Calculated properties

HoMnO3 in P63cm was studied in revPBE, where its single-crystal elastic constant C33 equals 296 GPa, its single-crystal elastic constant C44 equals 87.1 GPa and its single-crystal elastic constant C66 equals 54.3 GPa.
Experiment gives AgBr (Fm-3m) a volume of 24.04 Å³/atom (diffraction). B1 AgBr was studied in r²SCAN+D4, where its cell volume per atom equals 24 Å3/atom.
As measured, GaS (P63/mmc) has a smallest direct gap of 2.79 eV (powder, diffuse reflectance). β-GaS in P63/mmc (on the r2SCAN+rVV10 structure) was studied in GLLB-SC, where its calculated minimum vertical gap between the valence and conduction bands equals 2.98 eV.
When LaNi5 (P6/mmm) is measured, the shear modulus is 59.2 GPa (ultrasound), the Young's modulus is 162.8 GPa (0 K, resonant ultrasound), the Poisson's ratio is 0.31 (ultrasound), the C11 is 190 GPa (hexagonal), the C12 is 96.9 GPa (hexagonal) and the C13 is 84.8 GPa (hexagonal). Within HSE06+D3, CaCu5-type LaNi<sub>5</sub> in P6/mmm, #191 is found to have an aggregate shear modulus of 62.5 GPa, a polycrystalline elastic modulus E of 164 GPa, a ν<sub>iso</sub> of 0.311, a single-crystal elastic constant C11 of 234 GPa, a single-crystal elastic constant C12 of 129 GPa and a single-crystal elastic constant C13 of 81.6 GPa.
In experiments on LiMgVO4 (Cmcm), the static permittivity is 9.1 (microwave dielectric measurement). Within revPBE, LiMgVO<sub>4</sub> in Cmcm, #63 is found to have a static ε<sub>r</sub> of 10.
Within DFT-PBEsol, BaGd2ZnO5 in Pnma is found to have an enthalpy of formation of -2.9 eV/atom.
tetragonal EuVO<sub>4</sub> in I4<sub>1</sub>/amd, #141 was studied in DFT-PBEsol, where its spin moment at the Eu site equals 5.96 μ_B.
Experimentally, BeBr2 (Ibam) has a formation enthalpy of -355.7 kJ/mol (powder, 298.15 K, evaluated thermochemical table). Within vdW-DF2, BeBr<sub>2</sub> in Ibam, #72 is found to have an enthalpy of formation of -1.1 eV/atom.
Measurements on Pb4Ga4GeS12 (P-421c) find a = 12.673, c = 6.128 Å. Within revPBE+D3, Pb4Ga4GeS12 in P-421c is found to have a lattice constant a of 12.597 Å and a unit cell dimension c of 5.993 Å.
Measurements on Sc2O3 (Ia-3) find a refractive index of 1.994 (at 589 nm). cubic Sc<sub>2</sub>O<sub>3</sub> was studied in revPBE+D3 (remark: of the electrons alone, at long wavelengths), where its n equals 2.14 and its linear birefringence equals 0.000.
Experimentally, KClO3 (P21/m) has a formation enthalpy of -397.73 kJ/mol (298.15 K). Within revPBE, monoclinic KClO3 in P21/m is found to have an enthalpy of formation of -0.6 eV/atom.
Na<sub>2</sub>SO<sub>3</sub> in P-3, #147 was studied in RPBE, where its calculated minimum vertical gap between the valence and conduction bands equals 5.05 eV.
In the lab, CaMoO4 (I41/a) shows a static permittivity of 9.5 (scheelite, ceramic, microwave, 2% Mo excess, sintered at 1000 C). Within BLYP, scheelite-type CaMoO<sub>4</sub> in I4<sub>1</sub>/a, #88 is found to have a static ε<sub>r</sub> of 13.
As measured, Ru2Si3 (Pbcn) has a volume of 13.45 Å³/atom (diffraction). Ru2Si3 in Pbcn was studied in HSEsol, where its cell volume per atom equals 13 Å3/atom.
In the lab, CsBa2SnS4Cl (α, monoclinic) shows a band gap of 2.6 eV. Within r²SCAN+rVV10, CsBa2SnS4Cl in P21/c is found to have a calculated band-gap energy of 3.1 eV.
Within PBE0, CsOH in Cmc21 is found to have a calculated minimum vertical gap between the valence and conduction bands of 6.05 eV.
When Hf (P63/mmc) is measured, the C33 is 197 GPa (experimental value quoted from Landolt-Börnstein), the C44 is 55.7 GPa (hcp, 298 K) and the C66 is 51.9 GPa (hexagonal, single crystal, 298 K). hcp Hf in P6<sub>3</sub>/mmc, #194 was studied in vdW-DF-cx, where its single-crystal elastic constant C33 equals 208 GPa, its single-crystal elastic constant C44 equals 52.2 GPa and its single-crystal elastic constant C66 equals 57.8 GPa.
Experiment gives SiP2O7 (Pa-3) a = 7.48 Å (K6_1 type). cubic SiP<sub>2</sub>O<sub>7</sub> in Pa-3, #205 was studied in BLYP, where its lattice constant a equals 7.776 Å.
Experiment gives Cr2(SO4)3 (R-3) a = 8.132, c = 21.943 Å (hexagonal). Within PBE+U, Cr<sub>2</sub>(SO<sub>4</sub>)<sub>3</sub> in R-3, #148 is found to have a lattice constant a of 8.254 Å and a unit cell dimension c of 22.370 Å.
Pd(IO<sub>3</sub>)<sub>2</sub> in Pbca, #61 (structure from r2SCAN with the rVV10 vdW correction) was studied in an optimally tuned hybrid with spin-orbit coupling, where its calculated minimum vertical gap between the valence and conduction bands equals 3.52 eV.
Within r²SCAN+D4, perovskite KNiF<sub>3</sub> in Pm-3m, #221 is found to have an enthalpy of formation of -2.7 eV/atom.
Measurements on BeO (P63mc) find a shear modulus of 162 GPa, a Young's modulus of 400 GPa (ceramic, hot-pressed), a Poisson's ratio of 0.26 (ceramic, 99.5% BeO), a C11 of 470 GPa (bromellite, 298 K), a C12 of 127 GPa (bromellite) and a C13 of 88.5 GPa (at room temperature, on a single crystal). wurtzite BeO was studied in RPBE, where its aggregate shear modulus equals 149 GPa, its polycrystalline elastic modulus E equals 357 GPa, its ν<sub>iso</sub> equals 0.200, its single-crystal elastic constant C11 equals 410 GPa, its single-crystal elastic constant C12 equals 108 GPa and its single-crystal elastic constant C13 equals 77.7 GPa.
When Cs2Hg6S7 (P42nm) is measured, a = 13.958, c = 4.159 Å (tetragonal). Cs2Hg6S7 in P42nm was studied in DFT-PBE, where its lattice constant a equals 14.337 Å and its unit cell dimension c equals 4.257 Å.
As measured, Nb2AlC (P63/mmc) has a bulk modulus of 209 GPa (diamond-anvil cell X-ray diffraction). Within BLYP, 211 MAX phase Nb<sub>2</sub>AlC is found to have a bulk modulus B of 156 GPa.
Within DFT-r2SCAN, Li2ZnGe in F-43m is found to have an enthalpy of formation of -0.4 eV/atom.
As measured, K4Nb6O17 (Pna21) has a band gap of 3.4 eV (layered structure). K<sub>4</sub>Nb<sub>6</sub>O<sub>17</sub> in Pna2<sub>1</sub>, #33 was studied in r²SCANh, where its calculated band-gap energy equals 4.2 eV.
Experiment gives NbN (phase not stated) a formation enthalpy of -235.1 kJ/mol (298 K). NbN in Fm-3m was studied in BEEF-vdW, with its ensemble's spread, where its enthalpy of formation equals -0.9 eV/atom.
Within r²SCAN+rVV10, corrected for spin-orbit coupling, AgPd(IO<sub>3</sub>)<sub>3</sub> in P-1, #2 is found to have an enthalpy of formation of -0.3 eV/atom.
Within optB86b-vdW, LiOH in P4/nmm is found to have a calculated band-gap energy of 4.2 eV.
Within r²SCAN+rVV10, A15 V<sub>3</sub>Ge in Pm-3n, #223 is found to have a magnetic moment of 0.1 μ_B/atom.
As measured, HfZn2 (Fd-3m) has a volume of 16.34 Å³/atom (diffraction). C15 HfZn2 in Fd-3m was studied in DFT-r2SCAN, where its cell volume per atom equals 16 Å3/atom.
In the lab, CuInSe2 (I-42d) shows a shear modulus of 21.81 GPa (polycrystal, 295 K, from pulse-echo speeds of sound), a Young's modulus of 68.8 GPa (chalcopyrite, ultrasound) and a Poisson's ratio of 0.35 (polycrystal, 295 K, from pulse-echo speeds of sound). chalcopyrite CuInSe<sub>2</sub> was studied in LAK, where its aggregate shear modulus equals 23.4 GPa, its polycrystalline elastic modulus E equals 61.6 GPa, its ν<sub>iso</sub> equals 0.316, its single-crystal elastic constant C11 equals 76.5 GPa, its single-crystal elastic constant C12 equals 44.1 GPa and its single-crystal elastic constant C13 equals 46.5 GPa.